DFT results

When KLiTe (P4/nmm) is measured, the volume is 30.12 Å³/atom (diffraction).
Q: What does r2SCAN+rVV10 give for KLiTe (P4/nmm)?
A: The V/N is 29.4 Å^3/atom.

Q: What does r2SCANh give for triclinic ordered AgCd0.5Zn1.5GaS4 (P1)?
A: The V/N is 21.2 Å^3/atom.